First-principles data

At the DFT (r2SCAN) level, BiNbO4 (I4_1/a) shows a volume of 13 Å³/atom. When BiNbO4 (P-1) is measured, the volume is 13.55 Å³/atom (diffraction).

At the DFT (r2SCAN) level, Ge4Hf4PdPt3 (P-43m) shows a volume of 19 Å³/atom.

According to SCAN, MgLa2TiO6 (R-3) has a volume of 12 Å³/atom. Measurements on MgLa2TiO6 (P21/c) find a volume of 12.10 Å³/atom (diffraction).

At the BEEF-vdW level, Ba2SeH2 (P-3m1) shows a volume of 28 Å³/atom.

At the N12 level, β-Ti3Au (Pm-3n) shows a volume of 16 Å³/atom. In the lab, Ti3Au (Pm-3n) shows a volume of 16.54 Å³/atom (diffraction).

At the hybrid DFT (HSE06) level, ordered Si0.5Ge0.5 (Amm2) shows a volume of 21 Å³/atom.

At the rVV10 level, HI2Tl (I4/mcm) shows a volume of 33 Å³/atom.

At the hybrid DFT (HSE06) level, InPd3 (Pm-3m) shows a volume of 16 Å³/atom.

According to optB88-vdW, NaInTe2 (I-42d) has a volume of 39 Å³/atom. Experiment gives NaInTe2 (I4/mcm) a volume of 31.53 Å³/atom (diffraction).

At the SCAN+rVV10 level, S3Se3Sn2Zr (P3m1) (uniaxial strain ε = +1.5% along [11-20]) shows a volume of 25 Å³/atom.

At the DFT (PBEsol) level, BInSb2 (P-4m2) shows a volume of 25 Å³/atom.

At the DFT (LDA) level, MgSeTe4Zn4 (Imm2) (uniaxial strain ε = -1.2% along [001]) shows a volume of 27 Å³/atom.